{"compound": "MgZnO2", "space_group": "P4/nmm", "system": "under 1.5 GPa", "expt.": "MgZnO2 (alloy, P63mc): band gap 4.5 eV (film)", "method": "HSE06", "theoretical smallest direct gap [eV]": 4.719}
{"compound": "CdGaSbSe", "space_group": "R3m", "system": "using the CdGaAsSe cell parameters", "method": "HSE06", "theoretical band gap [eV]": 1.2}
{"compound": "nickel germanide (NiGe)", "space_group": "P213", "system": "using the NiSi cell parameters", "method": "HSE06", "lowest optical phonon at the zone centre (negative if imaginary) [cm⁻¹]": 104.0}
{"compound": "Ge5Sn", "space_group": "Imm2", "method": "PET-OMat-S (machine-learned potential)", "volume [Å³/atom]": 26}
{"compound": "calcium orthostannate (Ca2SnO4)", "space_group": "Pbam", "method": "HSE06", "remark": "without LO-TO splitting", "top optical phonon [cm-1]": 635}
{"compound": "indium monoxide (InO)", "space_group": "I4/mmm", "method": "PBEsol", "volume [Å³/atom]": 18}
{"compound": "Hf4NbMoC6", "space_group": "C2/m", "method": "r2SCAN+SOC", "density of states within about 0.4 eV of the Fermi level [states/eV per atom]": 0.251}
{"compound": "digallium pentatelluride (Ga2Te5)", "space_group": "I4/m", "method": "r2SCAN+D4", "volume [Å³/atom]": 32}